Within DFT (r2SCAN), BiY₆Sb₂O₆ in Fmmm is found to have a mass density of 6.047 g/cm³, a mean NN distance of 2.475 Å, an a of 5.448 Å, a cell length b of 13.35 Å, a c-axis lattice parameter of 16.34 Å and an average nearest-neighbor distance around Bi (CN = 20) of 3.714 Å. CaCd2SbBr3 in P4/mmm was studied in DFT (LDA) (remark: doubtful: the cell and its end members may not have kept one structure), where its E_mix (ref. Ca₃SbBr₃ and Cd₃SbBr₃, both Pm3̄m) equals -3.898 meV/atom. Within rev-vdW-DF2, a neutral vacancy on the molybdenum sublattice (VMo) (next to 5 Se and 1 Te) in Mo₃TaSe₇Te in Cm (24-atom supercell) is found to have a D(E) averaged from about 0.4 eV below to about 0.4 eV above EF of 0.465 states/eV per atom. Within hybrid DFT (HSE06), Br substituting for Se (5-fold site) in BaBiSe3 in P-1 (1 in 18) is found to have a theoretical widest gap in the density of states around EF of 0.903 eV and a theoretical HOMO-LUMO energy gap ΔEHL of 0.000 eV. When undoped BaBiSe3 (orthorhombic BaBiSe3 type, P212121) is measured, the band gap is 0.9 eV (powder, 300 K, diffuse reflectance). Within DFT (r2SCAN), Ti substituting for W (next to 7 Ta and 7 W) in Ta7W5 in Cmmm (1 in 10) is found to have a D(E) averaged from about 0.4 eV below to about 0.4 eV above EF of 0.894 states/eV per atom. The (11-20) surface of SrMgAg2Ga2 in P-3m1 (9.0 Å film) was studied in AM05 (remark: doubtful: it includes the strain energy of another functional's geometry), where its surface energy σ equals 0.95 J/m2. The (112̄0) surface of Au₂Sb in P6₃/mmc (6.2 Å thick film) was studied in rev-vdW-DF2 (remark: doubtful: it includes the strain energy of another functional's geometry), where its surface energy σ equals 0.92 J/m2. Ni₅S₇O in Cm was studied in HSE12s, where its theoretical band gap equals 0.00 eV. In₄TeS in C2/m was studied in MS-B86bl (remark: doubtful: it includes the strain energy of another functional's geometry), where its formation energy from the elements equals -0.17 eV atom⁻¹. NiSeS in P213 was studied in DFT (r2SCAN), where its D(E) averaged from about 0.4 eV below to about 0.4 eV above EF equals 0.686 states/eV per atom. Within HSE12s, Sn₄AgSb₅ in I4/mmm is found to have a theoretical band gap of 0.00 eV. Within DFT (r2SCAN), Sc4AuSeS2 in P2/m is found to have an a of 6.536 Å, a cell length b of 3.708 Å and a c-axis lattice parameter of 6.705 Å.